Simulation summary

- monoclinic TiSn$_3$S$_6$Se$_2$ (Cm), Cl replacing Se (next to 2 Sn and 1 Ti), 1 in 4: PBEsol substitution energy -1.3 eV
- SSb2SeTe (Pm): PBE+D3(BJ) (remark: without LO-TO splitting) highest zone-center phonon frequency 248 cm-1
- RuFe2Ni (P4/mmm): PBE elastic constant C12 187.1 GPa, elastic constant C13 127.7 GPa, elastic constant C33 140.2 GPa, elastic constant C44 95.83 GPa, largest spin moment on one atom 2.740 μB, Poisson's ratio (Hill average) 0.364
- TiNbCN (P3m1): optB86b-vdW density of states within about 0.4 eV of the Fermi level 0.654 states/eV per atom
- zinc-blende GaSb (F-43m), (110) surface, 4.4 Å film: LDA ionization energy 5.0 eV; vs experiment: ionisation energy = 4.91 eV ((110) face)
- (11-20) trigonal HgMg$_3$S$_2$Se$_2$ surface (P3m1), 8.3 Å film: HSE06@PBE theoretical smallest direct gap 2.951 eV
- W2MoS5Se (Cm): PBE+D3(BJ) hole mass (harmonic mean over directions) 0.683 m_e
- (010) B33 ZrNi surface (Cmcm), 19.7 Å film: PBEsol density of states within about 0.2 eV of the Fermi level 0.849 states/eV per atom
- (11-20) rhombohedral B$_2$NP surface (R3m), 7.2 Å film: HSE06 electron affinity 4.4 eV
- SnO (Pmn21), sheet, 3 layers: rev-vdW-DF2 theoretical smallest direct gap 2.272 eV; vs experiment: bulk SnO (P4/nmm): smallest direct gap = 2.27 eV
- (110) cubic LiMgPdHg surface (F-43m), 4.6 Å film: PET-OMat-S (machine-learned potential) surface energy 0.7 J/m2
- rhombohedral Sb$_2$Se$_2$Te (R3m), sheet, 3 layers: PBE+D3(BJ) cleavage energy 0.5 J/m2
- (11-20) rhombohedral Al$_2$CS surface (R3m), 8.6 Å film: PBE surface energy 1.2 J/m2
- ScInGaAlO6 (Cm): LDA mean distance from Ga to its 4 nearest neighbours 1.854 Å, mean distance from In to its 4 nearest neighbours 2.071 Å
- tetragonal TiV$_2$MoO$_{10}$ (P4mm), Cl replacing O (next to 1 V), 10% Cl: PBE (remark: doubtful: the moment doesn't fit the electron count, so bands are partly filled on this k-mesh) theoretical widest gap near the Fermi level 1.609 eV, theoretical gap between filled and empty levels 0.000 eV
- PtAs2 (P-3m1), (10-11) surface, 13.1 Å film: PBE surface energy 0.5 J/m2